Calculated properties

Au1 Rh2 Y4 (R-3m), (10-11) surface, 8.2 Å thick
functional: BEEF-vdW
calculated VBM–CBM gap: 0.00 eV

B4PAsBiSb (Pm)
functional: mBEEF
remark: doubtful: it includes the strain energy of another functional's geometry
E_f: 0.29 eV atom⁻¹

Ba2 S1 Sr4 Te5 (P-1)
functional: PBEsol
vL (polycrystal): 3.613 km s⁻¹
speed of sound (shear waves, polycrystal): 2.080 km s⁻¹
Debye temperature derived from elastic moduli: 207.6 K

Al1 Ba1 Zn2 (R-3m), neutral point defect V_{Al}, 32-atom supercell
functional: r2SCAN
DOS within ~0.4 eV of EF: 0.614 states/eV per atom

Cs2MgSnTe4 (I-42m)
functional: HSE06
calculated largest gap near EF: 2.025 eV
calculated energy of the lowest unoccupied state relative to the highest occupied state: 2.025 eV

Ir3 Ti2 Zr3 (P63/mcm)
functional: PBEsol
bulk modulus B0: 182 GPa

Bi3 Sc1 Se6 (P21/m), (010) surface, 4.0 Å thick
functional: PBEsol
electron affinity χ: 4.23 eV

Al2 As4 Ga5 Sb3 (Cm), point defect Te_{As} (site 4 of 4), 1 in every 12 substituted
functional: optB88-vdW
calculated energy of the lowest unoccupied state relative to the highest occupied state: 0.000 eV

Br1 O4 Tl1 (Pnma), (001) surface, 11.4 Å thick
functional: LDA
electron affinity χ: 4.65 eV

Ag5 Ba6 Ga1 (C2/m), neutral point defect V_{Ba} (14-fold site), 24-atom supercell
functional: r2SCAN
remark: doubtful: the cell, or its vacuum, may be too small for this result
mean outward displacement of first-shell atoms from the defect site: 0.096 Å
maximum atomic displacement in the host lattice: 1.051 Å

Nb2 O8 Ti1 V1 (Imm2)
functional: PBEsol
remark: without LO-TO splitting
highest-frequency Γ mode without LO–TO splitting: 718 cm-1

Sr6AsP2At3 (C2/m)
functional: r2SCAN
hole effective mass (harmonic mean over directions): 0.694 m₀
Voigt–Reuss–Hill shear modulus: 18.68 GPa
Hill-averaged Young's modulus: 46.34 GPa
mixing energy relative to Sr2PAt and Sr2AsAt in the R-3m structure: 0.453 meV per atom
isotropic Poisson ratio (VRH): 0.240
vL (polycrystal): 3.341 km s⁻¹

Cu5 Rh4 (I4/mmm), neutral point defect Cu_{Rh}, 27-atom supercell
functional: r2SCAN
mean outward displacement of first-shell atoms from the defect site: -0.015 Å
maximum atomic displacement in the host lattice: 0.064 Å

Ni4In2Sn5Bi (P-42m)
functional: r2SCAN+rVV10
E_f: -0.13 eV atom⁻¹

Al3 Ba6 In1 O12 (Amm2)
functional: r2SCAN
E_f: -2.91 eV atom⁻¹

Ca1 Ge1 Ir2 Ti1 (I-4m2), (100) surface, 8.1 Å thick
functional: LDA
remark: doubtful: it includes the strain energy of another functional's geometry
surface energy σ: 1.62 J m⁻²

C1b MnRhSb, (110) surface, 6.4 Å thick
functional: WC
E_vac − EF: 4.44 eV

Ge1 Si7 (P2/c), point defect As_{Ge}, 1 in every 4 substituted
functional: GFN1-xTB (tight binding)
calculated largest gap near EF: 0.460 eV
calculated energy of the lowest unoccupied state relative to the highest occupied state: 0.000 eV

Ag1 Cd1 Ga1 Te3 (Cm)
functional: HISS+SOC
calculated VBM–CBM gap: 0.83 eV

Ca2Ir2Al3 (C2/m), (001) surface, 12.8 Å film
functional: PBEsol
E_vac − EF: 3.72 eV

PdSnSe4 (P2/m), sheet, 2 layers
functional: HSE06+D3(BJ)
calculated Eg (direct): 1.176 eV

BeZn3Te4 (P3m1), B substituting for Be, 1 in 4
functional: r2SCAN
energy of substitution: 3.40 eV

gadolinium aluminate perovskite (Pnma)
functional: TASK
highest spin moment of any atom: 6.751 μ_B
experimental value: ordered moment 6.1 μB (for Gd, below 0.83 of the Néel temperature, neutron diffraction)

N2 Ta1 Y1 (Pnma), (010) surface, 8.0 Å thick
functional: r2SCAN
E_vac − EF: 3.50 eV

Hf5CuZn4 (P4/mmm), (101) surface, 9.5 Å film
functional: MACE-MPA-0 (machine-learned potential)
surface energy σ: 1.77 J m⁻²

Al1 In4 P3 Sb2 (I-4m2), (100) surface, 6.4 Å thick
functional: r2SCAN+D3(BJ)-ATM
electron affinity χ: 4.58 eV

Rb2AcOsO6 (Fm-3m), Cl substituting for O, 4.17% Cl
functional: PBEsol
DOS within ~0.4 eV of EF: 0.499 states/eV per atom

Ga4 Mn2 Sc1 (I4/mmm), (101) surface, 4.0 Å thick
functional: MACE-MPA-0 (machine-learned potential)
surface energy σ: 1.13 J m⁻²

As1 N1 V2 (P63/mmc), (11-20) surface, 4.6 Å thick
functional: r2SCAN
surface energy σ: 1.53 J m⁻²

Co1 P2 Sr1 V1 (I-4m2)
functional: MACE-MPA-0 (machine-learned potential)
bulk modulus B0: 70 GPa

Mo3 O8 Zn2 (P63mc)
functional: HSEsol+SOC
remark: doubtful: this method may have relaxed the cell to another structure than the given one
calculated largest gap near EF: 1.684 eV
calculated energy of the lowest unoccupied state relative to the highest occupied state: 1.684 eV
experimental value: band gap 1.75 eV (polar hexagonal A2Mo3O8 (kamiokite type), single crystal, optical transmittance)

TlSe-type KInS2 (I4/mcm), (100) surface, 15.4 Å thick
functional: HSE06
electron affinity χ: 3.37 eV